Simulation summary

Task: estimate the PET-MAD-S 1.6 (machine-learned potential) result for tetragonal Al$_{2}$AuYZn (I4mm, #107).
Answer: lowest zone-center optical phonon frequency (negative if imaginary) 79.37 1/cm

Q: What does r2SCAN give for chalcopyrite zinc tin nitride ((001)-plane biaxial strain: +1%)?
A: The lowest zone-center optical phonon frequency (negative if imaginary) is 143.4 1/cm.

Task: estimate the PBEsol result for Ca2Ta2O7 (Fd-3m) (at 5 GPa).
Answer: mean atomic volume 12.4 Å³/atom
Experiment gives Ca2Ta2O7 (Fd-3m) at ambient pressure a volume of 12.67 Å³/atom (diffraction).

Task: estimate the MACE-MPA-0 (machine-learned potential) result for rhombohedral BeCo$_{3}$Ta$_{2}$ (R-3m, #166).
Answer: single-crystal elastic constant C44 57.36 GPa, ν$_{VRH}$ 0.331, longitudinal acoustic velocity (polycrystalline average) 5.037 km/s, polycrystalline transverse sound velocity 2.530 km/s and Debye temperature derived from elastic moduli 366.9 K

Task: estimate the EAM (force field) result for hexagonal MgTi$_{5}$ (P-6m2, #187) (pressure: 5 GPa).
Answer: mean atomic volume 17.7 Å³/atom

Task: estimate the HLE17 result for SnPbSi2Te6 (P312).
Answer: density of states within about 0.2 eV of the Fermi energy 0.324 states/eV per atom

Q: What does SevenNet-0 (machine-learned potential) give for tetragonal Al$_{2}$InN$_{4}$Sc (P-4m2, #115) (pressure: 5 GPa)?
A: The lowest zone-center optical phonon frequency (negative if imaginary) is 118.5 1/cm.

Task: estimate the vdW-DF-C09 result for CaAu3B (P-6m2).
Answer: density of states within about 0.2 eV of the Fermi energy 0.373 states/eV per atom

Task: estimate the r2SCAN+D3(BJ) result for Ba3Sr3O2S4 (Cm) (remark: doubtful).
Answer: conduction-band effective mass 0.47 mₑ

Task: estimate the LDA result for trigonal Ba$_{2}$Ni$_{3}$ (P-3m1, #164).
Answer: calculated energy gap 0.00 eV

Task: estimate the r2SCAN result for trigonal CGe$_{5}$Si$_{2}$ (P3m1, #156).
Answer: mean atomic volume 19.3 Å³/atom

Q: What does HSE06 give for orthorhombic CMo$_{2}$N$_{2}$Nb$_{2}$ (Imm2, #44)?
A: The formation enthalpy is -0.57 eV per atom.

Task: estimate the r2SCAN result for YZrPb (P4/nmm).
Answer: lowest zone-center optical phonon frequency (negative if imaginary) 62.78 1/cm

Task: estimate the PET-OMAD-S (machine-learned potential) result for cubic lithium hydride (Fm-3m, #225).
Answer: G$_{H}$ 37.76 GPa, Young's modulus (Voigt–Reuss–Hill average) 84.75 GPa, highest Γ-point phonon frequency of the simulation cell 1030 1/cm, ν$_{VRH}$ 0.122, longitudinal acoustic velocity (polycrystalline average) 10.18 km/s and polycrystalline transverse sound velocity 6.681 km/s
In the lab, it shows a shear modulus of 36.5 GPa (polycrystal, 298 K, 7Li isotope, Voigt average of single-crystal constants, ultrasound), a Young's modulus of 79.3 GPa (polycrystal, 298 K, 7Li isotope, Voigt average of single-crystal constants, ultrasound), a Poisson's ratio of 0.106 (isotropic average of measured elastic constants), a longitudinal speed of sound of 10.05 km/s (polycrystal, 298 K, 7Li isotope, ultrasound) and a transverse speed of sound of 7.18 km/s (polycrystal, 298 K, 6Li isotope, ultrasound).

Task: estimate the PBEsol+D3(BJ) result for Pb2Zn3CdO6 (C2).
Answer: mean atomic volume 12.9 Å³/atom

Task: estimate the MS1 result for orthorhombic Al$_{2}$K$_{2}$Po$_{3}$Te (Fmm2, #42).
Answer: directional harmonic mean hole mass ⟨1/m$_{h}$*⟩⁻¹ 0.557 mₑ

Q: What does r2SCAN give for monoclinic AuNb (P2$_{1}$/m, #11)?
A: The volumetric mass density is 13.61 g/cm³, the average distance from each atom to its closest neighbor is 2.856 Å, the lattice parameter along the a axis is 2.856 Å, the lattice constant b is 2.857 Å, the unit cell dimension c is 8.670 Å and the angle between the a and c axes of the conventional cell is 90.03 °.

Task: estimate the PBEsol result for rhombohedral CsKSe (R-3m, #166).
Answer: formation enthalpy -1.08 eV per atom

Q: What does DSH give for rhombohedral CdSe$_{2}$Te$_{2}$Zn$_{3}$ (R3m, #160) (+2.25% strain applied along the [11-20] axis)?
A: The calculated minimum direct energy gap is 1.136 eV.

Task: estimate the LDA result for trigonal Ag$_{2}$CsNaSe$_{2}$ (P-3m1, #164) (remark: doubtful: it includes the strain energy of another functional's geometry).
Answer: formation enthalpy -0.66 eV per atom

Task: estimate the LDA result for orthorhombic MnNb$_{2}$Ti (Immm, #71).
Answer: density of states within about 0.2 eV of the Fermi energy 0.863 states/eV per atom and mean Fermi speed 3.851 10⁵ m/s

Task: estimate the r2SCAN result for GeSi5 (P3m1) (-0.75% biaxial strain in the (0001) plane).
Answer: mean atomic volume 20.3 Å³/atom

Task: estimate the HSE06 result for cubic AlNbO$_{6}$PbSr (F-43m, #216) (remark: doubtful: the cell and its end members may not have kept one structure).
Answer: formation energy referenced to the Fm-3m phases of Sr$_{2}$AlNbO$_{6}$ and Pb$_{2}$AlNbO$_{6}$ -0.524 meV/atom

Q: What does r2SCAN give for Ge7S2Se2Te3 (R-3m)?
A: The volumetric mass density is 5.674 g/cm³, the average distance from each atom to its closest neighbor is 2.825 Å, the lattice parameter along the a axis is 4.046 Å, the unit cell dimension c is 68.96 Å and the average nearest-neighbor distance at the 6-coordinate Ge site is 2.857 Å.